Within r²SCAN, a (010)-oriented TiMo₃N₂ surface (space group Imm2) (8.4 Å film) is found to have a surface energy per unit area of 2.00 J m-2.

Within PBEsol, a neutral V_N center (site 1 of 3) in ordered Hf₀.₂Ti₀.₈N (space group R3̄m) (40-atom cell) is found to have an electronic density of states near the Fermi level (within about 0.4 eV) of 0.394 states/eV per atom.

diamond cubic Si (space group Fd3̄m) was studied in GFN1-xTB (tight binding), where its GH equals 46.76 GPa, its E_Hill equals 118.3 GPa, its elastic constant C11 equals 129.0 GPa, its elastic constant C12 equals 61.51 GPa, its elastic constant C44 equals 58.18 GPa and its Hill-averaged Poisson ratio equals 0.265. Measurements on it find a shear modulus of 68.1 GPa (treated as isotropic solid), a Young's modulus of 160 GPa (diamond), a C11 of 165.7 GPa (single crystal, 298 K, adiabatic), a C12 of 63.5 GPa (single crystal, fitted to measured unstressed surface wave velocities, acoustic microscopy SAW velocities), a C44 of 80.36 GPa and a Poisson's ratio of 0.28 (diamond cubic, 300 K, (100) orientation).

2H-WSe₂ (space group P6₃/mmc) (under +0.8% of biaxial strain in the (0001) plane) was studied in PBE+D3(BJ), where its unit cell dimension a equals 3.307 Å and its c lattice constant equals 12.73 Å. When unstrained WSe2 (2H, P63/mmc) is measured, a = 3.282, c = 12.937 Å.

Within HSE06@PBE, a neutral Ge_Mg center in ordered Mg₀.₅Zn₀.₅Si₀.₅Ge₀.₅O₃ (space group R3) (40-atom cell) is found to have a theoretical widest band gap in the vicinity of the Fermi level of 2.925 eV and a theoretical ε(lowest unoccupied) − ε(highest occupied) of 2.925 eV.

Within PBEsol+D3(BJ), a K_Na center in rocksalt NaF (1 in 16) is found to have a theoretical widest band gap in the vicinity of the Fermi level of 6.269 eV and a theoretical ε(lowest unoccupied) − ε(highest occupied) of 6.269 eV. When undoped NaF (Fm-3m) is measured, the band gap is 11.5 eV.

GaAl5Sb5As (space group Pmm2) was studied in LAK (remark: doubtful: it includes the strain energy of another functional's geometry), where its energy relative to the composition-weighted average of GaAl₅As₆ and GaAl₅Sb₆ in their Pmm2 forms equals 15.07 meV/atom.

Within PBE, Hf₃VO₈ (space group Cm) (remark: doubtful) is found to have a mh* (harmonic average over directions) of 7.779 m_0.

cristobalite-type GeO₂ (space group P4₁2₁2) was studied in PBEsol (remark: doubtful: it includes the strain energy of another functional's geometry), where its ΔHf equals -1.62 eV per atom. In experiments on GeO2 (phase not stated), the formation enthalpy is -551 kJ/mol (298 K).

Within PET-OMat-S (machine-learned potential), a neutral V_Sb center (next to 3 Ga and 1 In) in In₂GaSbAs₂ (space group P3m1) (36-atom cell, from the pure elements) is found to have a formation energy of 1.95 eV.

A 2D sheet of ordered GaTe₀.₅Se₀.₅ (space group P3m1) (3 layers) was studied in LDA (remark: doubtful), where its valence band maximum below the vacuum level equals 5.61 eV.

Within MACE-MPA-0 (machine-learned potential), a neutral V_In center in ordered CuIn₀.₅Ga₀.₅S₂ (space group I4̄) (32-atom cell, from the pure elements) is found to have a formation energy of 2.42 eV.

Within HSE06@PBE, a 2D sheet of Mo₃SeS₅ (space group Cm) (2 layers) (remark: doubtful) is found to have a valence band maximum below the vacuum level of 5.25 eV.

The (110) surface of Ti (space group Fm-3m) (14.3 Å film) was studied in PBE, where its vacuum work function equals 3.32 eV. Measurements on Ti (P63/mmc) find a work function of 4.14 eV (contact potential).

Within PBEsol, FeIrCo₁₂ (space group R3̄) (remark: doubtful) is found to have an electronic density of states near the Fermi level (within about 0.4 eV) of 1.250 states/eV per atom.

a (110)-oriented 3C-SiC surface (6.2 Å film, hydrogen-capped) was studied in PBE (remark: doubtful: it includes the strain energy of another functional's geometry), where its surface energy γ relative to the bulk crystal and gas-phase H₂ equals -0.073 J m-2.